* AsI3 in R-3: GW (G0W0@PBE) calculated E<sub>gap</sub> 3.02 eV [experiment: band gap = 2.54 eV (single crystal, linear extrapolation to 0 K)]
* NbAs in I41md, on the lattice of NbP: DFT (PBEsol) (remark: without LO-TO splitting) highest optical phonon frequency at Γ 328 cm⁻¹ [experiment: unstrained NbAs (non-centrosymmetric body-centred tetragonal (NbAs type), I41md): highest zone-centre phonon = 268.2 cm⁻¹ (single crystal, 300 K, polarized micro-Raman)]
* PbGeS2Se2, sheet, +2.4% biaxial strain in its plane: DFT-LDA vacuum work function 6.29 eV
* BaC2 in C2/c: DFT (PBEsol) formation energy per atom 0.14 eV/atom [experiment: BaC2 (I4/mmm): formation enthalpy = -17.7 kcal/mol, or -0.256 eV/atom (298 K)]
* K<sub>3</sub>Ta<sub>2</sub>NbS<sub>9</sub> in P4/mmm, #123: r2SCAN+D3(BJ)-ATM volume 22.5 A^3/atom
* BST 50/50 (BaSrTi<sub>2</sub>O<sub>6</sub>) in R3m, #160, ε<sub>biax</sub> = -1% in the (0001) plane: PET-OMAD-S (machine-learned potential) volume 12.1 A^3/atom
* Zr<sub>4</sub>HfS<sub>10</sub> in Immm, #71: r2SCAN+D3(BJ) (remark: doubtful: it includes the strain energy of another functional's geometry) formation energy per atom -1.60 eV/atom
* YbNiSb half-Heusler, +2.4% biaxial strain in (001), no Poisson relaxation: SevenNet-l3i5 (machine-learned potential) strain energy per atom 12.88 meV per atom, ⟨σ<sub>∥</sub>⟩ (tension positive) 3.743 GPa
* TiVCN in P4/mmm, #123, ε_[001] = +1%, uniaxial: DFT (PBEsol) unit-cell edge length a 2.962 Å, cell parameter along the c axis 4.177 Å, mass per unit volume 5.655 g/cm3, nearest-neighbor distance averaged over all atoms 2.088 Å, minimum first-shell distance around N 2.088 Å, longest center-to-vertex distance in the N coordination polyhedron 2.095 Å
* Cd<sub>3</sub>CoMn<sub>8</sub>O<sub>16</sub> in C222, #21: DFT (r2SCAN) calculated gap between occupied and unoccupied bands at the sampled k-points (may overestimate the band gap, reported as 0 below 0.1 eV) 0.79 eV
* Al2PAs in R3m: MACE-MPA-0 (machine-learned potential) elastic constant C<sub>44</sub> 34.74 GPa, Hill-averaged Poisson ratio 0.312, empirically estimated Vickers hardness 5.891 GPa, longitudinal sound velocity v<sub>l</sub> (polycrystalline) 6.874 km/s, polycrystalline transverse sound velocity 3.591 km/s, Debye temperature from elastic wave velocities 427.3 K
* NaCl-type yttrium monoarsenide: optB86b-vdW bulk modulus B 81 GPa